First-principles data

r2SCAN run on NbMoWAl [P4/mmm], 2 + 2 superlattice finished: cell volume per atom = 16.0 Å³/atom
HSE06 run on RbLaS2 [R-3m] finished: reciprocal of the direction-averaged inverse hole effective mass = 0.731 mₑ
r2SCAN run on cubic TlNb₃ [Pm3̄n, No. 223] finished: calculated density = 10.63 g/cm³, mean distance to the closest neighbouring atom = 2.740 Å, unit-cell parameter a = 5.324 Å, average distance from Tl to its 12 nearest neighbors = 2.976 Å [experiment: a = 5.297 Å (diffraction)]
LDA run on orthorhombic Ir₂CaSr [Pmc2₁, No. 26] (remark: doubtful: it includes the strain energy of another functional's geometry) finished: heat of formation = -0.14 eV/atom